DFT results

With GFN1-xTB (tight binding), we obtain for Ru (biaxially strained by -0.75% in the (10-10) plane) a volume per atom of 13.9 A^3/atom. Experiment gives unstrained Ru (P63/mmc) a volume of 13.57 Å³/atom (diffraction).